DFT results

1. ordered TiS0.5Se1.5 in Pmm2, No. 25: r²SCAN+rVV10 (remark: doubtful: the average over energy may be far from the value at the Fermi level itself, and can even change the other way) density of states within about 0.4 eV of the Fermi level 0.405 states/eV per atom
2. Ta5CN4 in R-3m, at 4.5 GPa: r2SCAN change in volume -1.302 %
3. CS2 (carbon disulfide) in Cmce, No. 64, at 0.5 GPa: HSE06+D3 volume 26.7 Å³/atom
4. CoNi3Cu2 in P3m1, No. 156, +2.4% uniaxial strain along [11-20], other dimensions held: PET-OMat-S (machine-learned potential) energy relative to the unstrained cell 5.739 meV/atom, uniaxial stress, positive in tension 6.659 GPa
5. Ti2NiAl3 in R-3m: WC density of states within about 0.2 eV of the Fermi level 1.072 states/eV per atom
6. Gd3Se2F4 in I4/mmm: PBEsol (remark: without LO-TO splitting) top optical phonon 345 cm-1
7. Zr3TaIn2C2 in P3m1, No. 156: PBEsol theoretical band gap 0.00 eV
8. FeAu in Pm-3m, No. 221: LDA (remark: not the ground state) density of states within about 0.2 eV of the Fermi level 1.672 states/eV per atom, spin polarisation near the Fermi level -82.01 %, largest spin moment on one atom 2.894 μB; vs experiment: FeAu (P4/mmm): ordered moment 2.5 μB (film, for Fe)